DFT results

[DFT-LDA] Pb2TiSiO6 in Fm-3m (remark: doubtful: it includes the strain energy of another functional's geometry): formation energy from the elements = -2.45 eV/atom
[r2SCAN meta-GGA] Sn2CuPd3 in Immm, no. 71: formation energy from the elements = -0.35 eV/atom
[DFT-LDA] ordered TaMoS2.5Te1.5 in Cm, no. 8 (remark: doubtful: it includes the strain energy of another functional's geometry): formation energy from the elements = -0.80 eV/atom
[PW91] SiPb in Pm-3m, no. 221: formation energy from the elements = 0.59 eV/atom
[DFT (PBEsol)] PbCuCoFe in F-43m, no. 216: formation energy from the elements = 0.40 eV/atom
[DFT (PBE)] Al6Sb5As in Pm, no. 6 (remark: doubtful: it includes the strain energy of another functional's geometry): formation energy from the elements = -0.22 eV/atom
[DFT (PBE)] MoCr22C6 in Fm-3m: formation energy from the elements = -0.05 eV/atom
[DFT (PBE)] scheelite-type silver perrhenate: formation energy from the elements = -1.29 eV/atom; vs measured: formation enthalpy = -735.8 kJ/mol (evaluated thermochemical data)
[DFT (PBE)] Ru2Ir in I4/mcm, no. 140: formation energy from the elements = 0.40 eV/atom
[WC] Pb3Ge3STe5 in Pmmm, no. 47 (remark: doubtful: it includes the strain energy of another functional's geometry): formation energy from the elements = -0.18 eV/atom
[PET-OMAD-S (machine-learned potential)] Cu4NaSb2 in R-3m, no. 166: formation energy from the elements = -0.08 eV/atom
[DFT (PBE)] ZnPtSr in Ima2, no. 46: formation energy from the elements = -0.55 eV/atom